Relaxed structures from a DFT study of Ru on Mg's site in MgF2 (P42/mnm)

They can include metastable forms and reference structures, such as a clean host or a free molecule. Learned potentials proposed many of the starting structures, and made any amorphous part.

A periodic cell (F52Mg25Ru, charge -3, net moment 3 μB), relaxed in HSE06:
78
Lattice="9.2388 0 -3.0447 0 4.6194 -9.1341 4.6194 9.2388 0" pbc="T T T"
F 8.267 9.975 -10.86
Mg 11.545 11.601 -10.658
Mg 6.896 6.893 -10.65
F 10.092 12.97 -10.634
F 8.253 5.62 -10.465
F 10.198 8.464 -10.45
Mg 9.185 4.628 -9.183
Ru 1.445 4.499 -9.145
Mg 4.257 4.605 -9.125
F 5.924 6.038 -9.105
F 10.652 6.008 -9.112
F 3.243 7.906 -9.127
F 7.749 7.928 -9.111
Mg 4.63 9.268 -9.126
Mg 9.111 9.442 -9.126
F 6.064 10.569 -9.142
F 10.715 10.619 -9.111
F 8.396 11.647 -9.134
F 12.358 12.511 -9.074
F 5.46 3.75 -7.597
F 8.324 5.577 -7.622
Mg 6.879 6.92 -7.631
Mg 2.279 6.971 -7.609
Mg 11.51 6.967 -7.634
F 5.506 8.335 -7.578
F 10.098 8.357 -7.627
F 3.725 10.166 -7.596
F 12.963 10.199 -7.619
Mg 7.002 11.571 -7.637
Mg 11.499 11.587 -7.605
F 3.866 5.792 -7.401
F 8.205 9.998 -7.432
F 5.38 12.604 -7.288
F 7.774 3.303 -6.118
Mg 4.629 4.644 -6.066
Mg 9.214 4.678 -6.131
F 10.617 6.077 -6.113
F 7.848 7.772 -6.063
F 12.363 7.873 -6.143
Mg 9.239 9.183 -6.056
Mg 4.614 9.268 -6.071
F 10.568 10.665 -6.122
F 3.248 3.219 -6.044
F 6.093 5.976 -6.046
F 3.189 7.913 -6.045
F 6.088 10.548 -6.021
F 10.25 3.829 -4.758
F 12.89 10.223 -4.801
Mg 2.299 2.311 -4.567
Mg 6.95 2.289 -4.588
F 0.879 3.722 -4.56
F 5.508 3.681 -4.573
F 8.368 5.496 -4.562
F 5.513 8.29 -4.594
F 10.139 8.303 -4.569
F 8.351 10.138 -4.556
F 3.721 5.566 -4.537
Mg 6.956 6.893 -4.537
Mg 11.582 6.941 -4.547
F 1.43 1.381 -3.065
F 6.063 1.379 -3.102
F 7.788 3.207 -3.076
F 3.202 3.269 -3.095
Mg 9.355 4.397 -3.06
F 6.095 5.898 -3.1
F 7.894 7.825 -3.081
F 10.266 2.163 -3.042
Mg 4.636 4.611 -3.049
F 10.639 5.936 -3.043
F 12.355 7.779 -3.041
Mg 4.595 9.227 -3.029
Mg 9.29 9.244 -3.04
F 5.411 7.969 -1.867
F 3.899 1.158 -1.706
Mg 2.312 2.31 -1.509
F 5.503 3.695 -1.527
F 3.719 5.519 -1.549
Mg 7.038 6.91 -1.51

A periodic cell (F52Mg25Ru, charge +4, net moment 2 μB), relaxed in HSE06 with forces of up to 0.23 eV/Å left:
78
Lattice="9.2388 0 -3.0447 0 4.6194 -9.1341 4.6194 9.2388 0" pbc="T T T"
F 8.369 5.487 -10.799
Mg 6.784 7.065 -10.676
F 10.204 8.271 -10.662
F 10.166 12.942 -10.668
F 8.405 10.057 -10.627
Mg 11.421 11.456 -10.55
F 6.049 6.013 -9.183
F 10.613 5.987 -9.188
F 7.875 7.751 -9.183
Mg 4.573 9.286 -9.155
F 12.465 12.506 -9.18
Mg 4.641 4.618 -9.148
F 1.313 5.919 -9.136
F 3.205 7.812 -9.143
Mg 9.294 9.13 -9.116
F 6.012 10.678 -9.135
F 7.839 12.446 -9.128
F 10.62 10.604 -9.034
Mg 9.23 4.626 -8.932
F 5.491 12.99 -7.752
Mg 6.909 6.943 -7.667
F 12.976 10.197 -7.665
F 5.546 3.74 -7.59
F 3.696 5.54 -7.642
F 5.524 8.341 -7.649
F 10.16 8.268 -7.565
F 8.365 10.023 -7.602
F 3.676 10.192 -7.646
Mg 7.072 11.408 -7.63
Mg 11.558 11.571 -7.579
F 8.28 5.522 -7.51
Mg 2.435 7.015 -7.533
Mg 4.619 9.299 -6.16
F 6.006 10.681 -6.151
F 3.173 3.219 -6.142
Mg 4.545 4.612 -6.115
F 6.001 6.047 -6.094
F 10.618 5.972 -6.149
F 7.862 7.811 -6.084
Mg 9.318 9.245 -6.063
F 7.857 3.177 -6.028
Mg 9.244 4.559 -6.018
F 3.245 7.885 -6.029
F 10.69 10.638 -6.037
F 5.583 8.335 -4.668
Mg 2.305 2.286 -4.599
F 5.498 3.834 -4.576
F 3.703 5.59 -4.613
Mg 11.428 6.843 -4.645
Mg 2.312 6.929 -4.567
F 8.316 10.117 -4.588
Mg 6.792 2.449 -4.548
F 0.887 3.66 -4.513
F 10.187 3.665 -4.532
F 8.339 5.516 -4.529
Mg 6.954 6.915 -4.511
F 10.167 8.317 -4.537
F 8.372 0.868 -4.426
Mg 4.633 9.231 -3.246
F 3.244 3.253 -3.145
Mg 4.569 4.728 -3.062
F 1.398 1.352 -2.998
F 6.024 1.411 -3.05
F 7.851 3.179 -3.043
Mg 9.29 4.572 -3.023
F 10.657 6.046 -3.036
F 5.988 6.107 -2.996
F 7.814 7.844 -2.995
F 3.25 7.87 -2.991
F 12.549 7.938 -3.042
Mg 9.222 9.239 -3.03
Mg 2.442 2.402 -1.629
F 5.458 3.801 -1.551
F 3.697 0.915 -1.51
F 3.659 5.586 -1.516
Mg 7.079 6.793 -1.502
F 5.494 8.37 -1.379
Ru 4.621 9.237 -0.001

A periodic cell (F52Mg25Ru, charge -1, net moment 1 μB), relaxed in HSE06:
78
Lattice="9.2388 0 -3.0447 0 4.6194 -9.1341 4.6194 9.2388 0" pbc="T T T"
F 8.362 10.133 -10.652
Mg 6.89 6.963 -10.632
F 10.148 8.325 -10.635
Mg 11.538 11.544 -10.636
F 10.153 12.959 -10.627
F 8.175 5.663 -10.265
Mg 4.597 4.64 -9.132
Mg 9.234 4.628 -9.108
F 10.665 6.031 -9.106
F 1.523 6.117 -9.141
F 5.902 6.105 -9.089
F 3.25 7.879 -9.136
F 7.764 7.944 -9.091
Mg 9.236 9.234 -9.123
Mg 4.63 9.27 -9.134
F 6.051 10.631 -9.144
F 10.634 10.629 -9.122
F 7.864 12.446 -9.141
F 12.458 12.431 -9.102
F 5.534 3.725 -7.625
F 3.704 5.522 -7.584
F 8.33 5.545 -7.553
Mg 2.322 6.941 -7.599
Mg 6.925 6.936 -7.613
F 10.143 8.327 -7.608
F 5.525 8.35 -7.602
F 12.952 10.149 -7.636
F 3.714 10.155 -7.605
F 8.346 10.165 -7.605
Mg 11.549 11.549 -7.603
Mg 6.941 11.556 -7.619
F 0.973 3.661 -7.417
F 3.269 3.195 -6.076
F 7.812 3.25 -6.096
Mg 4.636 4.616 -6.091
Mg 9.243 4.611 -6.083
F 6.027 6.019 -6.088
F 10.65 6.008 -6.093
F 7.846 7.845 -6.092
F 3.223 7.855 -6.087
Mg 9.237 9.248 -6.089
Mg 4.63 9.252 -6.097
F 6.061 10.613 -6.084
F 10.604 10.668 -6.104
F 12.901 10.202 -4.763
Mg 2.324 2.314 -4.577
Mg 6.932 2.307 -4.561
F 5.527 3.698 -4.575
F 10.159 3.708 -4.575
F 3.731 5.536 -4.572
F 8.348 5.513 -4.578
Mg 2.317 6.932 -4.568
Mg 6.949 6.928 -4.567
Mg 11.551 6.922 -4.581
F 5.543 8.319 -4.627
F 10.17 8.341 -4.596
F 8.34 10.138 -4.555
F 0.921 3.714 -4.544
F 1.415 1.433 -3.078
F 3.239 3.235 -3.059
Mg 4.637 4.63 -3.057
F 6.109 5.919 -3.089
F 3.208 7.832 -3.074
F 7.972 7.758 -3.091
Mg 4.64 9.235 -3.072
F 6.009 1.417 -3.039
F 7.822 3.232 -3.036
Mg 9.243 4.593 -3.046
F 10.623 5.984 -3.045
F 12.35 7.746 -3.039
Mg 9.276 9.223 -3.048
F 5.698 8.2 -1.915
F 3.721 0.905 -1.553
Mg 2.335 2.319 -1.545
F 5.512 3.73 -1.529
F 3.725 5.538 -1.545
Mg 6.983 6.9 -1.548
Ru 0.007 0 -0.001

A periodic cell (F52Mg25Ru, charge -3, net moment 1 μB), relaxed in HSE06 with forces of up to 0.21 eV/Å left:
78
Lattice="9.2388 0 -3.0447 0 4.6194 -9.1341 4.6194 9.2388 0" pbc="T T T"
Ru 9.149 4.826 -11.923
Mg 7.469 6.506 -10.848
F 10.244 8.322 -10.664
F 8.403 10.123 -10.686
F 10.088 12.87 -10.671
Mg 11.579 11.58 -10.63
F 6.424 5.669 -9.422
Mg 9.24 4.686 -9.299
F 1.576 6.148 -9.154
F 7.873 7.777 -9.2
F 3.097 8.112 -9.248
Mg 9.274 9.145 -9.174
Mg 4.693 9.251 -9.157
F 6.093 10.66 -9.179
F 7.946 12.407 -9.187
Mg 4.627 4.756 -9.095
F 10.655 10.601 -9.137
F 12.454 12.412 -9.077
F 10.675 6.117 -9.047
F 4.654 6.55 -8.211
Mg 6.724 6.836 -7.811
F 8.371 10.076 -7.677
F 12.982 10.129 -7.669
F 5.542 3.75 -7.632
F 8.333 5.564 -7.631
Mg 2.517 6.836 -7.627
F 10.22 8.351 -7.596
F 5.748 8.575 -7.613
F 3.753 10.165 -7.609
Mg 7.062 11.52 -7.62
Mg 11.552 11.534 -7.613
F 3.252 4.985 -7.391
F 5.66 12.628 -7.211
Mg 9.234 4.656 -6.166
F 7.852 7.797 -6.151
F 7.777 3.315 -6.147
Mg 4.603 4.561 -6.082
F 6.028 5.976 -6.084
F 10.683 6.031 -6.081
F 3.334 7.818 -6.094
Mg 9.214 9.216 -6.103
Mg 4.697 9.264 -6.111
F 10.547 10.691 -6.142
F 3.447 2.964 -5.993
F 6.168 10.512 -6.003
F 12.849 10.268 -4.984
F 10.133 3.71 -4.665
Mg 2.329 2.306 -4.568
Mg 6.937 2.33 -4.598
F 5.565 3.729 -4.578
F 8.405 5.555 -4.603
Mg 2.369 6.932 -4.56
Mg 6.981 6.914 -4.627
Mg 11.606 6.947 -4.57
F 5.563 8.291 -4.594
F 10.178 8.319 -4.614
F 0.956 3.732 -4.549
F 3.755 5.507 -4.538
F 8.332 10.063 -4.532
F 1.46 1.413 -3.064
F 5.983 1.433 -3.136
F 3.266 3.238 -3.072
F 7.824 3.331 -3.138
Mg 9.316 4.579 -3.075
F 6.123 5.972 -3.098
F 10.678 5.992 -3.07
F 3.263 7.823 -3.074
F 7.928 7.792 -3.111
Mg 4.69 9.222 -3.05
Mg 4.724 4.587 -3.017
F 12.356 7.826 -3.026
Mg 9.302 9.224 -3.039
F 5.654 8.264 -1.725
F 3.736 0.929 -1.557
Mg 2.351 2.367 -1.552
F 3.804 5.604 -1.569
Mg 7.003 6.929 -1.555
F 5.537 3.702 -1.504

A periodic cell (F52Mg25Ru, charge +4), relaxed in DD-RSH-CAM with forces of up to 0.38 eV/Å left:
78
Lattice="9.2388 0 -3.0447 0 4.6194 -9.1341 4.6194 9.2388 0" pbc="T T T"
F 8.403 5.449 -10.857
F 10.217 8.227 -10.671
F 10.172 12.934 -10.67
Mg 6.71 7.124 -10.639
F 8.458 10.009 -10.611
Mg 11.372 11.403 -10.492
F 6.04 6.034 -9.181
F 10.607 5.965 -9.225
F 7.858 7.729 -9.183
F 3.177 7.811 -9.16
Mg 4.575 9.317 -9.157
F 6.041 10.713 -9.158
F 7.835 12.437 -9.164
F 12.477 12.517 -9.223
Mg 4.659 4.626 -9.145
F 1.234 5.854 -9.136
Mg 9.31 9.066 -9.091
F 10.623 10.571 -9.002
Mg 9.242 4.609 -8.823
F 5.469 13.019 -7.814
F 3.671 5.544 -7.674
F 5.498 8.37 -7.697
F 3.682 10.219 -7.658
F 12.983 10.235 -7.716
F 5.521 3.724 -7.613
Mg 6.91 6.939 -7.591
F 10.182 8.25 -7.559
F 8.416 9.998 -7.616
Mg 7.167 11.371 -7.645
F 8.28 5.481 -7.494
Mg 2.518 7.07 -7.493
Mg 11.517 11.559 -7.546
F 3.185 3.241 -6.175
F 10.61 5.944 -6.176
Mg 4.676 9.306 -6.19
F 6.047 10.711 -6.188
Mg 4.588 4.679 -6.129
F 5.996 6.056 -6.099
F 7.867 7.801 -6.08
F 7.816 3.147 -5.99
Mg 9.188 4.551 -5.987
F 3.254 7.915 -6.001
Mg 9.275 9.178 -6.049
F 10.677 10.617 -6.004
Mg 11.346 6.79 -4.683
F 5.583 8.377 -4.684
Mg 2.346 2.299 -4.632
F 5.446 3.86 -4.562
F 3.681 5.607 -4.619
Mg 2.312 6.929 -4.566
Mg 6.953 6.919 -4.587
F 8.342 10.133 -4.565
Mg 6.694 2.488 -4.533
F 0.88 3.623 -4.461
F 10.181 3.638 -4.52
F 8.365 5.487 -4.481
F 10.191 8.314 -4.505
F 8.391 0.842 -4.368
Mg 4.621 9.248 -3.354
F 3.241 3.286 -3.176
Mg 4.553 4.792 -3.086
F 1.387 1.34 -2.955
F 6.028 1.421 -3.014
F 7.822 3.144 -3.021
Mg 9.288 4.541 -3.021
F 10.686 6.046 -3.018
F 6.006 6.127 -2.996
F 7.824 7.824 -2.997
F 3.256 7.893 -2.954
F 12.628 8.005 -3.043
Mg 9.205 9.231 -3.033
Mg 2.492 2.455 -1.687
F 5.406 3.847 -1.566
F 3.69 0.923 -1.508
F 3.645 5.629 -1.507
Mg 7.154 6.732 -1.54
F 5.462 8.406 -1.321
Ru 4.618 9.236 -0.003

A periodic cell (F52Mg25Ru, charge +4, net moment 4 μB), relaxed in DD-RSH-CAM with forces of up to 0.38 eV/Å left:
78
Lattice="9.2388 0 -3.0447 0 4.6194 -9.1341 4.6194 9.2388 0" pbc="T T T"
F 8.385 5.456 -10.852
F 10.194 8.231 -10.651
F 10.158 12.963 -10.671
Mg 6.761 7.091 -10.648
F 8.421 10.033 -10.626
Mg 11.428 11.455 -10.523
F 1.284 5.893 -9.183
F 10.607 5.932 -9.188
F 6.028 6.055 -9.177
F 7.852 7.762 -9.178
F 6.059 10.716 -9.193
F 7.846 12.472 -9.2
F 12.464 12.473 -9.162
Mg 4.657 4.641 -9.147
Mg 9.298 9.112 -9.101
Mg 4.643 9.353 -9.102
F 3.252 7.906 -8.988
F 10.645 10.582 -9.036
Mg 9.217 4.569 -8.903
F 5.481 12.996 -7.826
F 3.71 5.582 -7.67
Mg 7.134 11.42 -7.708
F 5.553 3.753 -7.624
Mg 11.447 6.821 -7.615
Mg 6.93 6.956 -7.603
F 10.147 8.238 -7.574
F 5.558 8.416 -7.632
F 8.412 10.052 -7.618
F 3.735 10.239 -7.601
F 12.994 10.195 -7.601
Mg 11.512 11.559 -7.565
F 8.297 5.473 -7.536
Mg 2.461 7.031 -7.445
F 3.252 3.313 -6.29
Mg 4.65 4.724 -6.151
F 6.097 10.758 -6.167
F 10.565 5.886 -6.127
F 6.03 6.083 -6.08
F 7.863 7.82 -6.073
Mg 9.261 9.184 -6.065
Mg 4.699 9.325 -6.132
F 7.834 3.138 -6.008
Mg 9.167 4.551 -6.013
F 12.314 7.682 -6.019
F 10.672 10.605 -6.024
F 3.248 7.883 -5.942
Mg 2.511 2.473 -4.784
F 5.452 3.821 -4.579
F 3.665 5.552 -4.616
Mg 11.316 6.744 -4.61
Mg 6.982 6.935 -4.577
F 5.569 8.398 -4.567
F 8.316 10.184 -4.558
Mg 6.738 2.446 -4.541
F 0.911 3.595 -4.493
F 10.219 3.599 -4.545
F 8.371 5.475 -4.485
F 10.143 8.298 -4.515
F 12.987 10.062 -4.469
Mg 4.331 8.951 -3.294
F 3.229 3.272 -3.165
Mg 4.59 4.775 -3.083
F 12.569 7.947 -3.069
F 1.354 1.333 -2.984
F 6.012 1.43 -3.028
F 7.82 3.157 -3.039
Mg 9.271 4.525 -3.008
F 10.663 5.999 -2.976
F 6.005 6.127 -3.016
F 7.819 7.872 -3.016
Mg 9.233 9.252 -3.041
Mg 7.135 6.794 -1.561
F 3.652 0.992 -1.545
Mg 2.679 2.655 -1.491
F 5.391 3.796 -1.546
F 3.617 5.524 -1.496
F 5.437 8.395 -1.448
Ru 4.612 9.233 -0.037

A periodic cell (F52Mg25Ru, charge +3, net moment 1 μB), relaxed in DD-RSH-CAM:
78
Lattice="9.2388 0 -3.0447 0 4.6194 -9.1341 4.6194 9.2388 0" pbc="T T T"
F 8.384 5.468 -10.818
F 10.197 8.259 -10.668
F 10.163 12.939 -10.665
Mg 6.759 7.082 -10.647
F 8.427 10.042 -10.625
Mg 11.428 11.449 -10.537
F 6.043 6.027 -9.173
F 10.615 5.978 -9.193
F 3.175 7.805 -9.152
F 7.852 7.757 -9.172
F 7.837 12.43 -9.152
F 12.468 12.492 -9.18
Mg 4.648 4.62 -9.141
F 1.29 5.897 -9.138
Mg 9.299 9.112 -9.105
Mg 4.58 9.284 -9.148
F 6.041 10.68 -9.148
Ru 4.62 13.855 -9.133
F 10.636 10.594 -9.048
Mg 9.236 4.611 -8.901
F 5.479 12.996 -7.78
F 3.684 5.533 -7.656
F 5.504 8.356 -7.673
F 12.972 10.196 -7.681
F 5.519 3.72 -7.609
Mg 6.913 6.936 -7.597
F 10.176 8.271 -7.576
F 8.404 10.035 -7.615
F 3.691 10.189 -7.643
Mg 7.113 11.396 -7.635
Mg 11.526 11.557 -7.568
F 8.3 5.496 -7.532
Mg 2.443 7.012 -7.528
F 3.183 3.229 -6.153
Mg 4.653 9.274 -6.162
F 6.036 10.685 -6.16
Mg 4.59 4.663 -6.118
F 6.005 6.042 -6.095
F 10.623 5.975 -6.139
F 7.854 7.809 -6.082
Mg 9.269 9.188 -6.059
F 7.823 3.165 -6.017
Mg 9.206 4.577 -6.015
F 3.236 7.875 -6.038
F 10.677 10.622 -6.024
Mg 2.334 2.294 -4.609
F 5.455 3.816 -4.562
F 3.684 5.58 -4.601
Mg 11.416 6.839 -4.649
Mg 2.31 6.925 -4.566
Mg 6.947 6.915 -4.58
F 5.559 8.355 -4.645
F 8.34 10.131 -4.568
Mg 6.747 2.455 -4.541
F 0.888 3.654 -4.496
F 10.168 3.662 -4.534
F 8.356 5.495 -4.504
F 10.175 8.318 -4.521
F 8.38 0.855 -4.397
Mg 4.624 9.239 -3.276
F 3.224 3.257 -3.129
Mg 4.561 4.739 -3.072
F 1.391 1.359 -2.997
F 6.022 1.421 -3.025
F 7.819 3.172 -3.029
Mg 9.279 4.566 -3.028
F 10.685 6.046 -3.025
F 6.008 6.094 -3.005
F 7.817 7.824 -3.004
F 3.245 7.872 -2.983
F 12.57 7.954 -3.039
Mg 9.211 9.231 -3.036
Mg 2.431 2.402 -1.639
F 5.432 3.809 -1.552
F 3.697 0.912 -1.512
F 3.663 5.592 -1.509
Mg 7.101 6.769 -1.53
F 5.475 8.383 -1.359

A periodic cell (F52Mg25Ru, charge +2, net moment 2 μB), relaxed in DD-RSH-CAM with forces of up to 0.31 eV/Å left:
78
Lattice="9.2388 0 -3.0447 0 4.6194 -9.1341 4.6194 9.2388 0" pbc="T T T"
F 8.37 5.483 -10.715
F 10.177 8.294 -10.669
F 10.159 12.945 -10.664
Mg 6.831 7.02 -10.65
F 8.39 10.089 -10.639
Mg 11.462 11.473 -10.562
F 6.04 6.025 -9.158
F 10.635 6.009 -9.172
F 7.846 7.787 -9.157
F 12.453 12.468 -9.159
Mg 4.64 4.62 -9.136
F 1.32 5.932 -9.137
F 3.179 7.805 -9.145
Mg 9.27 9.163 -9.114
Mg 4.601 9.261 -9.14
F 10.633 10.61 -9.074
F 6.022 10.685 -9.143
F 7.818 12.455 -9.146
Mg 9.239 4.614 -8.995
F 0.871 3.75 -7.678
F 5.519 3.719 -7.61
F 3.693 5.535 -7.642
F 8.315 5.506 -7.575
Mg 6.921 6.935 -7.601
F 5.51 8.349 -7.645
F 10.161 8.298 -7.591
F 8.371 10.086 -7.615
F 3.7 10.173 -7.633
F 12.967 10.175 -7.644
Mg 7.038 11.46 -7.623
Mg 11.537 11.555 -7.583
Mg 2.405 6.998 -7.537
F 3.194 3.229 -6.129
Mg 4.606 4.647 -6.104
Mg 9.219 4.593 -6.054
F 6.016 6.036 -6.093
F 10.629 5.99 -6.129
F 7.847 7.821 -6.085
Mg 9.257 9.21 -6.074
Mg 4.645 9.264 -6.124
F 6.03 10.675 -6.132
F 7.833 3.183 -6.046
F 3.234 7.867 -6.05
F 10.669 10.628 -6.049
Mg 2.326 2.302 -4.596
Mg 6.825 2.396 -4.554
F 5.492 3.771 -4.563
F 3.702 5.56 -4.587
Mg 2.312 6.929 -4.567
Mg 6.942 6.923 -4.577
Mg 11.457 6.859 -4.641
F 5.548 8.351 -4.603
F 8.344 10.139 -4.568
F 0.896 3.682 -4.534
F 10.163 3.684 -4.545
F 8.353 5.508 -4.533
F 10.17 8.323 -4.536
F 12.992 10.107 -4.503
Mg 4.625 9.242 -3.183
F 3.23 3.247 -3.104
Mg 4.593 4.694 -3.065
Ru 9.238 0.006 -3.045
F 1.41 1.389 -3.019
F 6.044 1.403 -3.032
F 7.84 3.173 -3.035
Mg 9.262 4.596 -3.038
F 6.017 6.07 -3.021
F 10.684 6.053 -3.034
F 3.228 7.848 -3.006
F 7.823 7.833 -3.02
F 12.543 7.925 -3.041
Mg 9.223 9.237 -3.042
Mg 2.401 2.385 -1.616
F 3.704 0.912 -1.514
F 5.473 3.769 -1.539
F 3.686 5.564 -1.509
Mg 7.032 6.838 -1.529
F 5.491 8.375 -1.459

A periodic cell (F52Mg25Ru, charge +1, net moment 1 μB), relaxed in DD-RSH-CAM:
78
Lattice="9.2388 0 -3.0447 0 4.6194 -9.1341 4.6194 9.2388 0" pbc="T T T"
F 8.351 5.514 -10.656
Mg 6.889 6.975 -10.653
F 10.166 8.32 -10.661
F 10.153 12.952 -10.658
F 8.364 10.119 -10.648
Mg 11.514 11.516 -10.616
Mg 4.634 4.625 -9.136
Mg 9.245 4.62 -9.059
F 1.398 6.008 -9.138
F 6.037 6.031 -9.145
F 10.649 6.022 -9.149
F 3.208 7.825 -9.14
F 7.843 7.817 -9.144
Mg 9.261 9.206 -9.125
Mg 4.617 9.253 -9.14
F 10.647 10.633 -9.111
F 6.028 10.671 -9.139
F 7.828 12.459 -9.14
F 12.457 12.46 -9.143
F 0.904 3.725 -7.609
F 5.525 3.72 -7.613
F 3.713 5.532 -7.625
F 8.335 5.518 -7.592
Mg 6.931 6.935 -7.607
Mg 2.361 6.964 -7.579
F 5.525 8.347 -7.632
F 10.158 8.322 -7.603
F 8.358 10.121 -7.616
F 3.714 10.158 -7.623
F 12.967 10.158 -7.632
Mg 6.989 11.508 -7.615
Mg 11.548 11.554 -7.6
F 3.214 3.221 -6.106
F 7.836 3.205 -6.072
Mg 4.62 4.635 -6.097
Mg 9.236 4.611 -6.069
F 6.029 6.033 -6.092
F 10.645 6.015 -6.104
F 3.229 7.849 -6.076
F 7.845 7.83 -6.088
Mg 9.253 9.228 -6.083
Mg 4.638 9.252 -6.112
F 10.659 10.643 -6.074
F 6.038 10.658 -6.108
Mg 2.326 2.309 -4.58
Mg 6.883 2.356 -4.564
F 5.515 3.743 -4.564
F 10.159 3.706 -4.557
F 3.716 5.542 -4.576
Mg 2.317 6.932 -4.568
Mg 6.942 6.928 -4.573
Mg 11.513 6.899 -4.6
F 5.538 8.345 -4.588
F 10.159 8.331 -4.556
F 8.348 10.143 -4.567
F 12.969 10.138 -4.571
F 0.906 3.705 -4.548
F 8.349 5.516 -4.549
F 3.227 3.23 -3.069
Mg 4.612 4.657 -3.055
Mg 4.629 9.243 -3.122
F 1.416 1.403 -3.038
F 6.045 1.404 -3.041
F 7.845 3.193 -3.041
Mg 9.257 4.61 -3.04
F 6.03 6.046 -3.036
F 10.666 6.037 -3.04
F 3.225 7.841 -3.031
F 7.836 7.832 -3.035
F 12.476 7.856 -3.041
Mg 9.239 9.238 -3.044
Mg 2.359 2.347 -1.565
F 3.72 0.911 -1.522
F 5.51 3.743 -1.532
F 3.707 5.543 -1.519
Mg 6.985 6.888 -1.528
F 5.523 8.348 -1.524
Ru 0.008 0.003 -0.002

A periodic cell (F52Mg25Ru), relaxed in DD-RSH-CAM with forces of up to 0.27 eV/Å left:
78
Lattice="9.2388 0 -3.0447 0 4.6194 -9.1341 4.6194 9.2388 0" pbc="T T T"
Mg 6.911 6.943 -10.651
F 8.34 10.129 -10.652
F 10.137 12.95 -10.65
F 8.308 5.551 -10.573
F 10.148 8.334 -10.65
Mg 11.527 11.528 -10.642
Mg 4.618 4.624 -9.133
Mg 9.239 4.619 -9.102
F 6.012 6.039 -9.128
F 10.652 6.031 -9.131
F 1.466 6.081 -9.135
F 7.823 7.84 -9.128
F 3.233 7.851 -9.135
Mg 9.24 9.226 -9.13
Mg 4.625 9.253 -9.135
F 10.638 10.636 -9.125
F 6.032 10.651 -9.134
F 12.445 12.448 -9.131
F 7.835 12.451 -9.134
Ru 4.625 13.847 -9.133
F 5.521 3.72 -7.615
F 3.721 5.528 -7.607
F 8.333 5.524 -7.598
Mg 2.334 6.949 -7.6
Mg 6.927 6.931 -7.609
F 5.527 8.344 -7.614
F 10.143 8.331 -7.609
F 3.715 10.142 -7.608
F 8.341 10.133 -7.612
F 12.958 10.147 -7.625
Mg 6.951 11.536 -7.608
Mg 11.545 11.55 -7.611
F 0.936 3.689 -7.525
F 3.231 3.203 -6.084
F 7.82 3.222 -6.093
Mg 4.622 4.622 -6.091
Mg 9.234 4.614 -6.082
F 6.027 6.027 -6.089
F 10.641 6.018 -6.096
F 3.222 7.84 -6.082
F 7.836 7.831 -6.089
Mg 4.629 9.244 -6.096
Mg 9.241 9.236 -6.087
F 6.044 10.635 -6.085
F 10.632 10.654 -6.094
F 12.929 10.17 -4.651
Mg 2.318 2.308 -4.567
Mg 6.912 2.322 -4.571
F 0.905 3.711 -4.553
F 5.522 3.724 -4.566
F 10.147 3.715 -4.57
F 3.719 5.527 -4.57
F 8.336 5.514 -4.565
Mg 2.312 6.929 -4.567
Mg 6.936 6.926 -4.569
Mg 11.529 6.909 -4.579
F 5.53 8.334 -4.58
F 10.142 8.33 -4.571
F 8.342 10.138 -4.563
F 3.225 3.221 -3.053
F 6.04 6.018 -3.051
F 7.851 7.819 -3.05
Mg 4.623 9.239 -3.076
F 1.418 1.41 -3.047
F 6.029 1.406 -3.044
F 7.832 3.205 -3.044
Mg 4.623 4.632 -3.049
Mg 9.238 4.604 -3.043
F 10.63 6.006 -3.043
F 3.21 7.827 -3.047
F 12.395 7.777 -3.043
Mg 9.245 9.233 -3.045
F 5.556 8.308 -1.608
F 3.726 0.908 -1.528
Mg 2.336 2.33 -1.536
F 5.523 3.729 -1.526
F 3.714 5.524 -1.528
Mg 6.951 6.915 -1.527

A periodic cell (F52Mg25Ru, charge -2), relaxed in DD-RSH-CAM with forces of up to 0.11 eV/Å left:
78
Lattice="9.2388 0 -3.0447 0 4.6194 -9.1341 4.6194 9.2388 0" pbc="T T T"
Ru 9.2 4.756 -12.03
Mg 7.546 6.524 -10.905
F 10.151 8.353 -10.66
F 8.367 10.145 -10.673
Mg 11.546 11.541 -10.631
F 10.105 12.939 -10.618
F 7.31 5.427 -9.418
Mg 9.098 4.674 -9.158
F 1.555 6.12 -9.172
F 7.884 7.814 -9.223
F 6.047 10.664 -9.151
F 7.832 12.432 -9.153
Mg 4.537 4.654 -9.109
F 10.587 6.099 -9.064
F 3.198 7.911 -9.119
Mg 4.685 9.195 -9.145
Mg 9.216 9.218 -9.142
F 10.62 10.621 -9.127
F 12.51 12.282 -9.088
F 5.305 6.31 -8.735
Mg 6.882 6.802 -7.797
F 5.51 3.713 -7.626
Mg 2.289 6.908 -7.591
Mg 11.548 6.93 -7.596
F 10.153 8.36 -7.608
F 5.624 8.466 -7.576
F 3.714 10.128 -7.618
F 8.327 10.141 -7.63
F 12.95 10.105 -7.614
Mg 11.541 11.522 -7.611
Mg 6.915 11.564 -7.615
F 3.479 5.354 -7.47
F 0.954 3.692 -7.417
F 8.45 5.597 -7.41
F 3.275 3.138 -6.063
F 7.823 3.222 -6.12
Mg 4.608 4.611 -6.091
Mg 9.3 4.605 -6.069
F 6.023 5.998 -6.103
F 10.711 6.021 -6.051
F 3.229 7.82 -6.094
F 7.835 7.841 -6.124
Mg 4.642 9.249 -6.106
Mg 9.206 9.226 -6.102
F 6.042 10.647 -6.064
F 10.61 10.653 -6.114
F 12.936 10.212 -4.703
Mg 2.309 2.324 -4.574
Mg 6.923 2.321 -4.604
F 5.516 3.702 -4.598
F 10.191 3.726 -4.575
F 3.727 5.523 -4.557
F 8.385 5.522 -4.581
Mg 6.961 6.927 -4.636
Mg 11.59 6.949 -4.554
F 5.545 8.334 -4.619
F 10.162 8.341 -4.602
F 8.346 10.129 -4.561
F 0.92 3.722 -4.549
F 7.868 3.269 -3.153
F 1.424 1.447 -3.065
F 6.071 1.387 -3.095
F 3.232 3.234 -3.07
Mg 9.268 4.632 -3.062
F 6.107 5.961 -3.14
F 3.207 7.848 -3.064
F 7.939 7.773 -3.12
Mg 4.656 9.236 -3.05
Mg 4.666 4.624 -3.038
F 10.64 6.021 -3.043
F 12.341 7.814 -2.997
Mg 9.287 9.225 -3.049
F 5.66 8.196 -1.869
F 3.696 0.872 -1.594
F 5.491 3.793 -1.554
Mg 6.962 6.896 -1.579
Mg 2.38 2.34 -1.536
F 3.738 5.567 -1.531
